Simulation summary

crystal & space group & system & method & remark & result & measured \\
\hline
tetragonal Ta$_4$CN$_2$ & I4/mmm & - & PET-MAD-S 1.6 (machine-learned potential) & - & atomic volume 12.0 A^3/atom & - \\
rhombohedral CrFeRh$_4$Ge$_2$ & R-3m & - & GGA-PBEsol & - & formation energy per atom -0.27 eV atom⁻¹ & - \\
hexagonal LaNi$_3$In$_2$ & P-62m & - & GGA-PBE & - & magnetic moment 0.00 μB per atom & - \\
rhombohedral TiV$_3$O$_6$ & R3 & (0001) plane strained biaxially by +1% & HSEsol & - & highest spin magnetic moment among all atomic sites 1.787 Bohr magnetons & - \\
berthierite (FeSb$_2$S$_4$) & - & at a pressure of 4 GPa & PET-OMAD-S (machine-learned potential) & - & atomic volume 17.9 A^3/atom & FeSb2S4 (Pnma) at ambient pressure: volume 21.65 Å³/atom (diffraction) \\
monoclinic SnGePb$_3$ & Cm & - & MACE-MPA-0 (machine-learned potential) & - & atomic volume 37.0 A^3/atom & - \\
chalcopyrite CuInTe$_2$ & - & (100) plane strained biaxially by -0.75% & GGA-PBEsol & - & E$_{strained}$ − E$_{unstrained}$ 0.653 meV per atom; average in-plane stress (σ$_{xx}$ + σ$_{yy}$)/2 (tensile > 0) -0.443 GPa & - \\
cubic Ge$_3$N$_4$ & I-43d & at a pressure of 4 GPa & SevenNet-0 (machine-learned potential) & - & atomic volume 11.3 A^3/atom & - \\
VWS2Se2 & - & two-dimensional (2D) nanosheet, in the NbWS2Se2 lattice & r²SCAN & - & electronic DOS in a window of about ±0.2 eV centered on the Fermi energy 0.468 states/eV per atom & - \\
HgI2 & - & sheet & GGA-PBE & - & lowest Γ-point phonon frequency excluding acoustic modes (imaginary reported as negative) 23.86 1/cm & - \\
CaC2-type LaC$_2$ & - & at a pressure of 4 GPa & GGA-PBE & - & calculated band-gap energy 0.00 eV & LaC2 (tI6 (CaC2 type), I4/mmm) at ambient pressure: band gap 0 eV (a metal, no gap) \\
trigonal ordered HfS$_{0.4}$Se$_{1.6}$ & P3m1 & - & PBE+D3(BJ) & - & calculated smallest direct gap 1.166 eV & - \\
ordered GeSe$_{0.5}$Te$_{0.5}$ & - & two-dimensional structure, strained +2% along both in-plane axes & r2SCAN+rVV10 & - & electron effective mass 0.21 m_e & - \\
orthorhombic ordered GaAs$_{0.5}$Sb$_{0.5}$ & Pmc2$_1$ & +2% strain along the [100] axis, no transverse cell relaxation & GGA-PBE & - & E$_{strained}$ − E$_{unstrained}$ 2.854 meV per atom; σ (uniaxial, tension positive) 1.796 GPa & - \\
orthorhombic HfSiO$_4$ & Cmmm & (001) plane strained biaxially by +2.4% & GGA-PBE & - & E$_{strained}$ − E$_{unstrained}$ 14.94 meV per atom; average in-plane stress (σ$_{xx}$ + σ$_{yy}$)/2 (tensile > 0) 9.336 GPa & - \\
LaBiScAlO6 & I-4 & - & GGA-PBE & doubtful: it includes the strain energy of another functional's geometry & formation energy per atom -2.68 eV atom⁻¹ & - \\
Hf2Zr2TiN5 & I4mm & - & PET-OMAD-S (machine-learned potential) & - & Voigt–Reuss–Hill shear modulus 143.8 GPa; Young's modulus (Voigt–Reuss–Hill average) 361.3 GPa; elastic modulus C$_{11}$ 430.6 GPa; elastic modulus C$_{12}$ 211.8 GPa; elastic modulus C$_{13}$ 100.8 GPa; elastic modulus C$_{33}$ 531.7 GPa & - \\
IrPd2NiGe4 & Pm & - & r2SCAN+rVV10 & - & calculated band-gap energy 0.00 eV & - \\
tetragonal ordered Hg$_{0.5}$Zn$_{0.5}$SnSe$_2$ & P4/nmm & - & rVV10 & - & atomic volume 28.2 A^3/atom & - \\
rhombohedral ordered YAl$_{0.5}$Ga$_{0.5}$O$_3$ & R3 & - & LDA & doubtful & orientationally averaged effective hole mass (harmonic average) 1.094 m_e & - \\
trigonal ordered Cd$_{0.5}$Zn$_{0.5}$O & P3m1 & - & r²SCAN & - & calculated band-gap energy 0.43 eV & - \\
rhombohedral TiSi$_4$C$_5$ & R3m & - & GFN1-xTB (tight binding) & - & electron effective mass 1.43 m_e & - \\
hexagonal MoSSe & P-6m2 & - & HSE06@PBE & - & calculated band-gap energy 1.18 eV & MoSSe (P3m1): optical gap 1.68 eV (film, 1 layer, photoluminescence) \\
rhombohedral GaScO$_3$ & R3c & - & GGA-PBEsol & - & calculated smallest direct gap 3.925 eV & - \\
trigonal Pb$_3$S$_2$Se & P-3m1 & ε_[0001] = +0.75%, uniaxial & GGA-PBE & - & E$_{strained}$ − E$_{unstrained}$ 0.224 meV per atom; σ (uniaxial, tension positive) 0.386 GPa & - \\
tetragonal MgCd$_2$Mn$_3$Te$_6$ & P4/mmm & - & MACE-MPA-0 (machine-learned potential) & - & incompressibility 47 GPa & - \\
2H-Si & - & - & modified Tersoff (force field) & - & lowest Γ-point phonon frequency excluding acoustic modes (imaginary reported as negative) 184.1 1/cm & - \\
W2MoC2Si & Amm2 & +6.75% shear strain between [001] and [010] & PET-MAD-S 1.6 (machine-learned potential) & - & E$_{strained}$ − E$_{unstrained}$ 7.044 meV per atom; stress in shear 3.425 GPa & - \\
SnSiO4 & I41md & - & rigid-ion Morse (force field) & - & atomic volume 10.2 A^3/atom & - \\
monoclinic GeSiN$_2$O & P2$_1$ & (100) plane strained biaxially by -1% & PBE0@PBE & - & calculated band-gap energy 6.01 eV & - \\
YLuTa2O8 & C2 & +1% uniaxial strain along [010] & PBE0@PBE & - & calculated band-gap energy 6.72 eV & - \\
rhombohedral ordered In$_{1.5}$Ga$_{0.5}$O$_3$ & R3 & (0001) plane strained biaxially by -1.5% & RPBE & - & calculated band-gap energy 1.67 eV & - \\